Computed values

Within r2SCAN+rVV10, Sb2SiSe7 (P-1) is found to have a formation energy of -0.22 eV atom⁻¹.

Within r2SCAN+rVV10, MgGaAt5 (P21/m) is found to have a volumetric mass density of 6.68 g/cm^3 and a formation energy with respect to competing phases of 11 meV/atom.

tetragonal CuO₂Pd (I4₁22, tetragonal) was studied in r2SCAN+U, where its volume equals 11.6 Å³ per atom.

Within r2SCAN, LaCrMoN4 (Pnma) is found to have a volume of 14.3 Å³ per atom.

Within r2SCAN+U, triclinic Cu₉F₆₀Ta₁₀ (P-1, triclinic) is found to have a volume of 14.2 Å³ per atom.

Within r2SCAN+rVV10, hexagonal HfRu₂Se₆ (P6₃/mcm, hexagonal) is found to have a magnetization M of 0.00 Bohr magnetons per atom.

Within r2SCAN+rVV10, triclinic Au₂F₆O₂ (P-1, triclinic) is found to have a formation energy of -0.94 eV atom⁻¹.

orthorhombic BY₃ (Cmcm, orthorhombic) was studied in r2SCAN, where its theoretical bandgap equals 0.00 eV.

tetragonal F₁₄H₄NRbSi (I-4, tetragonal) was studied in HSE06, where its theoretical bandgap equals 6.54 eV.

orthorhombic CdFrNdPo₃ (Cmcm, orthorhombic) was studied in r2SCAN+rVV10, where its modulus of elasticity in shear equals 12 GPa and its elastic modulus (E) equals 30 GPa.

Within r2SCAN, tetragonal MnNb₂Pd (I4/mmm, tetragonal) is found to have a volumetric mass density of 8.72 g/cm^3, a formation energy with respect to competing phases of 353 meV/atom, an E_coh per atom of 4.97 eV atom⁻¹ and a DOS at the Fermi level of 0.97 per eV per atom.

Within r2SCAN, tetragonal Nb₂O₅Sr (I4/mmm, tetragonal) is found to have a volume of 12.6 Å³ per atom.

Within r2SCAN, rhombohedral O₁₂RhY₆ (R-3, rhombohedral) is found to have a magnetization M of 0.00 Bohr magnetons per atom.

Within r2SCAN, tetragonal BaCa₂F₄HMnP (P4/nmm, tetragonal) is found to have a magnetization M of 0.00 Bohr magnetons per atom.

The (1 0 5) surface of tetragonal BaBi₂Ti₂ (I4/mmm, tetragonal) was studied in r2SCAN, where its surface formation energy equals 0.69 J m-2.

hexagonal lithium iodide was studied in HSE06, where its theoretical lowest direct bandgap equals 5.41 eV and its theoretical band-gap energy (incl. SOC) equals 5.05 eV. In experiments on LiI (P63mc), the optical gap is 6.12 eV (film, exciton spectrum).

Within r2SCAN, cubic Ba₂Ge₁₇ (Fd-3m, cubic) is found to have a magnetization M of 0.00 Bohr magnetons per atom.

Within r2SCAN, trigonal AlCrN₅Sc₃ (P3m1, trigonal) is found to have a theoretical bandgap of 1.10 eV.

Within optB86b-vdW, rhombohedral Bi₂Sb₂Se₃ (R-3m, rhombohedral) is found to have a volume of 29.6 Å³ per atom.

Within r2SCAN, monoclinic HfO₆Ti₂ (P2₁/c, monoclinic) is found to have a volumetric mass density of 5.97 g/cm^3, a formation energy with respect to competing phases of 20 meV/atom and an E_coh per atom of 7.11 eV atom⁻¹.

Within r2SCAN, monoclinic AgCu₃Ge₂Ni₂S₈ (P2, monoclinic) is found to have a formation energy with respect to competing phases of 30 meV/atom and a DOS at the Fermi level of 0.10 per eV per atom.

Within HSE06, rhombohedral BiBO₃ (bismuth orthoborate) (R-3c, rhombohedral) is found to have a theoretical bandgap of 3.72 eV.

Within r2SCAN, Cu3Si3B2 (R-3m) is found to have a formation energy of 0.29 eV atom⁻¹.

orthorhombic Ga₂N₄SnZn (Pmn2₁, orthorhombic) (light: 520, lifetime: 1, gap: HSE06, bands: semilocal) was studied in a photovoltaic cell's simulation (drift-diffusion, with HSE06's gap and AMSET on r2SCAN's bands), where its monochromatic cell efficiency η at 520 nm equals 59.9 %, its V_oc under 520 nm laser irradiation equals 1.66 V, its zero-bias spectral responsivity (SR) at a laser wavelength of 520 nm equals 409 mA/W and its fill factor under 520 nm laser illumination equals 88 %.